Calculated properties

crystal & space group & system & theory & remark & result & experiment \\
\hline
tetragonal CaSrTi2O6 (calcium strontium titanium oxide) & #123 & - & PBEsol & - & mean electron mass 0.52 electron masses & - \\
tetragonal Au2InSn2Sb (gold indium tin antimonide) & #115 & - & LAK & doubtful: it includes the strain energy of another functional's geometry & energy of formation 0.07 eV per atom & - \\
SSeSn & - & isolated sheet, biaxial in-plane strain ε = +1.5% & r²SCAN+D3(BJ)-ATM & - & energy relative to the unstrained cell 5.119 meV/atom; mean in-plane stress, positive in tension 1.303 N/m & - \\
tetragonal ordered GaP0.5Sb0.5 & #115 & with the lattice vectors of Ga2AsSb & LDA & - & shear modulus (Hill average) 39.19 GPa; Young's modulus (Hill average) 93.91 GPa; elastic constant C11 108.7 GPa; elastic constant C12 13.83 GPa; elastic constant C13 32.45 GPa; elastic constant C33 91.71 GPa & - \\
tetragonal CHfNV & #123 & - & SevenNet-l3i5 (machine-learned potential) & - & bulk modulus 301 GPa & - \\
ZnGeTi2O6 & R3 & -1% biaxial strain in the (0001) plane & mBJ & - & calculated band gap 1.60 eV & - \\
hexagonal tungsten disilicide & #180 & - & revTPSS & - & volume 13.2 Å³ per atom & WSi2 (I4/mmm): volume = 13.48 Å³/atom (diffraction) \\
orthorhombic W2MoSi6 (tungsten molybdenum silicide) & #21 & ε_biax = +1.6% in the (100) plane & PBEsol & - & volume 13.6 Å³ per atom & - \\
hexagonal intermetallic LaGa2 & #191 & - & PBE & without LO-TO splitting & top optical phonon 228 cm⁻¹ & - \\
CSi7 & Amm2 & -1% uniaxial strain along [010] & PBEsol & - & volume 17.3 Å³ per atom & - \\
14H-silicon carbide & - & under 5 GPa pressure & PBEsol & - & volume 10.1 Å³ per atom & SiC (P3m1) at ambient pressure: volume = 10.35 Å³/atom (diffraction) \\
hexagonal TiMoN2 (titanium molybdenum nitride) & #174 & under uniaxial strain of -1% in the [11-20] direction & r2SCAN & - & energy relative to the unstrained cell 1.169 meV/atom; uniaxial stress, positive in tension -3.546 GPa & - \\
Cd4ZnSe4Te & R3m & -2% uniaxial strain along [0001] & Stillinger-Weber (force field) & - & volume 27.4 Å³ per atom & - \\
monoclinic intermetallic Ca6Ni2Sn7 & #12 & - & PBE & - & energy of formation -0.58 eV per atom & - \\
α-gallium oxide & - & under uniaxial strain of +2% in the [0001] direction & GFN1-xTB (tight binding) & - & volume 10.5 Å³ per atom & unstrained Ga2O3 (C2/m): volume = 10.44 Å³/atom (273 K, diffraction) \\
cubic Ba2ZrSnO6 (barium zirconium tin oxide) & #225 & - & RPBE & doubtful & hole mass (harmonic mean over directions) 1.196 m_e & - \\
hexagonal indium arsenide (InAs) & #194 & - & PBEsol & - & volume 22.9 Å³ per atom & InAs (F-43m): volume = 27.79 Å³/atom (diffraction) \\
hexagonal CaZnO2 (calcium zinc oxide) & #187 & - & r2SCAN & - & energy of formation -2.23 eV per atom & - \\
orthorhombic As3GaIn3Sb & #25 & - & PBEsol+D3 & doubtful: it includes the strain energy of another functional's geometry & energy of formation -0.16 eV per atom & - \\
hexagonal TiNbAlC (titanium niobium aluminum carbide) & #187 & - & PBEsol & - & volume 13.9 Å³ per atom & - \\
orthorhombic ordered Hf0.5Ti0.5O2 & #31 & under 10 GPa pressure & r2SCAN & doubtful & mean electron mass 1.51 electron masses & - \\
wurtzite cadmium selenide & - & - & PBEsol & - & volume 28.3 Å³ per atom & volume = 28.05 Å³/atom (diffraction) \\
rhombohedral intermetallic PbSn & #166 & - & PBEsol & - & density of states within about 0.2 eV of the Fermi level 0.518 states/eV per atom; mean Fermi velocity 13.36 10⁵ m/s; energy relative to the P2/c structure -37.60 meV/atom & - \\
cubic intermetallic Ag2CoBi & #225 & - & MACE-MPA-0 (machine-learned potential) & without LO-TO splitting & top optical phonon 109 cm⁻¹ & - \\